AuMnSi (F-43m); GGA-PBE; bulk elastic modulus: 109 GPa
Si3N4 (Fd-3m, no. 227), lattice parameters set to Ge3N4 values; GGA-PBEsol (remark: without LO-TO splitting); highest Γ-point phonon frequency: 725 cm^-1 [experiment: unstrained Si3N4 (P63/m): highest zone-centre phonon 1047 cm⁻¹ (Raman)]
YScO3 (R-3, no. 148); GGA-PBEsol; bulk elastic modulus: 164 GPa
InGaAlAs3 (P3m1, no. 156); GGA-PBEsol; ΔHf: -0.28 eV per atom
SiSn (P-3m1, no. 164); GGA-PBE; mean atomic volume: 27.5 Å3/atom
Zn2SSe (Cm, no. 8), shear strain of +1.8% between the [001] and [010] directions; GGA-PBEsol; theoretical direct band gap: 1.571 eV
double perovskite Cs2NaBiF6, lattice parameters set to Cs2NaYF6 values; PET-MAD-S 1.6 (machine-learned potential); wavenumber of the lowest-lying optical phonon at the Brillouin zone centre (negative if imaginary): 65.15 cm^-1
Ga3AlP4 (Pmm2), -2% uniaxial strain along [001]; GGA-PBE; reciprocal of the direction-averaged inverse hole effective mass: 0.243 m_0; strain energy: 2.478 meV atom⁻¹; uniaxial stress (tension positive): -1.793 GPa